First-principles data

## carbon dioxide (Pbcn, orthorhombic)
HSE06+D3 results
calculated band gap: 8.3 eV

## WC-type tantalum nitride, -1.2% equibiaxial strain in (10$\bar{1}$0)
PBEsol results
calculated band gap: 0.0 eV
expt.: unstrained TaN (ε, hexagonal B35): band gap = 0 eV (a metal, no gap)

## BaZrO3 (I4/mcm), +6.75% shear strain between [100] and [001]
GW (G₀W₀@r2SCAN) results
calculated band gap: 4.7 eV
expt.: unstrained BaZrO3 (cubic perovskite, Pm-3m): band gap = 5.3 eV

## Pt$_{3}$TiTeSe$_{7}$ (P3m1, trigonal), at 1 GPa
HSEsol results
calculated band gap: 0.0 eV

## Sc3IrRhGa (I4/mmm)
GAM results
calculated band gap: 0.0 eV

## NiAu$_{2}$Sn$_{4}$ (R$\bar{3}$m, rhombohedral)
HSE12s results
calculated band gap: 0.0 eV

## C$_{2}$H$_{4}$N$_{2}$O$_{2}$ (P2$_{1}$/c, monoclinic), at 1.5 GPa
r2SCAN+D3(BJ) results
calculated band gap: 3.8 eV

## ScAl$_{2}$N$_{3}$ (Amm2, orthorhombic)
HSE06 results
calculated band gap: 3.3 eV

## ScHfIrCo (F-43m), +2% biaxial strain in the (110) plane
r2SCAN results
calculated band gap: 0.0 eV

## Li$_{2}$NbVS$_{4}$ (P$\bar{6}$m2, hexagonal)
r2SCAN0 results
calculated band gap: 1.3 eV

## C$_{32}$H$_{34}$N$_{2}$O$_{2}$S$_{2}$ (P$\bar{1}$, triclinic), at 1.5 GPa
HSE06+D3(BJ) results
remark: doubtful: the cell isn't fully relaxed
calculated band gap: 1.3 eV

## GeCl3 (R-3), at 2 GPa
HSE06+D3 results
calculated band gap: 4.9 eV

## B4P3As (I-42m), -3% uniaxial strain along [001]
QSGW results
calculated band gap: 1.6 eV

## Si$_{9}$C$_{7}$ (P3m1, trigonal), at 8 GPa
LDA results
calculated band gap: 0.0 eV

## carbon diselenide (P4$_{2}$/mnm, tetragonal), at 1.5 GPa
HSEsol results
calculated band gap: 2.3 eV

## Ni$_{5}$In$_{3}$ (Cmmm, orthorhombic)
HSE06 results
calculated band gap: 0.0 eV

## lanthanum stannate (Fd$\bar{3}$m, cubic), -1.5% [110] uniaxial strain
HSEsol results
calculated band gap: 4.4 eV
expt.: unstrained La2Sn2O7 (pyrochlore, Fd-3m): band gap = 4.3 eV

## silica (P2$_{1}$/c, monoclinic), -1.5% equibiaxial strain in (100)
TASK results
calculated band gap: 8.6 eV
expt.: unstrained SiO2 (amorphous, fused silica): band gap = 9.0 eV (298 K)

## IrAl2 (Fm-3m), +1% uniaxial strain along [111]
WC results
calculated band gap: 0.0 eV

## Pb4SnS5 (R-3m), +4.5% shear strain between [11-20] and [1-100]
r2SCAN results
calculated band gap: 0.2 eV
expt.: unstrained Pb0.8Sn0.2S (alloy, Pnma): band gap = 1.22 eV (295 K, diffuse reflectance)

## Co7Pt (Fm-3m)
PBEsol+DMFT results
calculated band gap: 0.0 eV

## Zr2CoPtCu2Al2 (P-4m2)
HISS results
calculated band gap: 0.0 eV

## B$_{2}$ClBr$_{5}$ (Pm, monoclinic), at 2 GPa
r2SCAN+D3(BJ) results
calculated band gap: 3.8 eV

## Ti3Cu4 (I4/mmm), -2.4% uniaxial strain along [001]
SOGGA results
calculated band gap: 0.0 eV